Crystal, Space group, System, Functional, Remark, Computed band gap [eV], lab value
Pt4Si3Ge, Pm, -3% uniaxial strain along [001], hybrid DFT (HSE06), -, 0.00, -
monoclinic HgSnSTe, C2/m, -, hybrid DFT (HSE06), -, 0.00, -
orthorhombic Al4NP3, Amm2, pressurized to 4 GPa, HSE03, -, 0.22, -
HfZr3C4, Cm, on the lattice of HfZr3B4, hybrid DFT (HSE06), -, 0.00, -
Mg2CdZn2Se5, R3m, "+1.5% biaxial strain in the (0001) plane, other dimensions held", hybrid DFT (HSE06), -, 2.14, -
rock-salt HfN, -, "uniaxial [111] strain of +1.6%, laterally clamped", hybrid DFT (HSE06), -, 0.00, "unstrained HfN (Fm-3m): band gap 0 eV (a metal, no gap)"
monoclinic V2Pd, C2/m, -, DFT-PBEsol, -, 0.00, -
tetragonal ZnSb2, I4122, at the lattice parameters of CdSb2, DFT (r2SCAN), -, 0.00, -
Ca3HfZr2Sb6, Cm, -, hybrid DFT (HSE06), -, 0.00, -
TiMnIrSn, F-43m, -, DFT-PBEsol, -, 0.15, -
triclinic SrCu2SiSSe3, P1, -, DFT-PBEsol, -, 1.27, -
AlN, P42/mnm, -1.5% uniaxial strain along [110], DFT (r2SCAN), -, 4.54, "unstrained AlN (wurtzite, P63mc): band gap 6.2 eV (300 K, direct)"
Sc2InO, R-3m, -, r²SCAN+D3(BJ)-ATM, -, 0.00, -
cubic Zr3Te, Pm-3n, -, SCAN, -, 0.00, -
monoclinic PtPdTl, C2/m, -, DFT-PBEsol, -, 0.00, -
Au2InAlS2Se2, C2, "-3% biaxial strain in the (010) plane, other dimensions held", DFT-PBEsol, doubtful: two programs disagree under PBEsol, 1.58, -
tetragonal Au2ZnGeTe4, I-4, -, DFT (r2SCAN), -, 0.00, -
rhombohedral As2SSe2, R-3m, -, PBE0-1/3, -, 1.64, As2SSe2 (amorphous): optical gap 1.94 eV
monoclinic SbS2, C2/m, -, HSE06+D3(BJ), -, 1.08, -
tetragonal CrFe2ScN, P4/mmm, -, rev-vdW-DF2, -, 0.00, -
CsCN, Pmmn, -, r²SCAN0, -, 7.46, -
LiZrPdGa, F-43m, on the lattice of LiZrPdAl, PBE0, -, 1.69, -
3R-NbSe2, -, "uniaxial [11-20] strain of -1.5%, laterally clamped", HSE12s, -, 0.00, "unstrained NbSe2 (P63/mmc): band gap 0 eV (a metal, no gap)"
orthorhombic LaPdIn2Si, Imm2, -, hybrid DFT (HSE06), -, 0.00, -